Al5InN6 [P3m1, No. 156], +5.4% shear, axes [0001] and [11-20]
functional: MACE-MPA-0 (machine-learned potential)
total energy per atom referenced to zero strain: 7.580 meV/atom
stress in shear: 3.963 GPa

La3YO6 [Pm], -1.5% biaxial strain in the (001) plane, other dimensions held
functional: SCAN
remark: doubtful
harmonic mean of the directional hole effective masses: 1.613 m0

NiPt2Co2Fe5 [P4/mmm, No. 123]
functional: WC
electronic density of states near the Fermi level (within about 0.2 eV): 0.808 states/eV per atom
spin polarization ratio near the Fermi energy: -50.85 %
maximum spin magnetic moment on a single atom: 2.705 Bohr magnetons

L12 SnPt3, under 6 GPa
functional: PBE
volume per atom: 16 Å³/atom
measured: SnPt3 (Pm-3m) at ambient pressure: volume 16.00 Å³/atom (diffraction)

Ni8PI [P-4, No. 81]
functional: PET-OMat-S (machine-learned potential)
volume per atom: 13 Å³/atom

WMoP2Br2 [P-6m2]
functional: PBEsol
electronic density of states near the Fermi level (within about 0.2 eV): 0.973 states/eV per atom

Ni3Fe6BaAs5 [P6_3/mmc, No. 194]
functional: PBE
enthalpy of formation: -0.3 eV per atom

Li4C2PN3 [Amm2, No. 38], ε_[001] = +2.4%, uniaxial
functional: PBEsol
total energy per atom referenced to zero strain: 1.320 meV/atom
uniaxial stress (tension positive): 1.316 GPa

LuCo4Ni [P-6m2]
functional: MACE-MPA-0 (machine-learned potential)
volume per atom: 13 Å³/atom

ZnCdMg6Se8 [Cmmm, No. 65]
functional: revPBE+D3
me*: 0.24 m0

SnZrS2Se2 [Pm, No. 6], +1.2% biaxial strain parallel to (100)
functional: PBE+D3(BJ)
longest Se bond length in the first coordination shell: 2.795 angstrom

Si2GeO6 [C222], -1.5% biaxial strain in the (100) plane
functional: CHGNet 0.3.0 (machine-learned potential)
volume per atom: 15 Å³/atom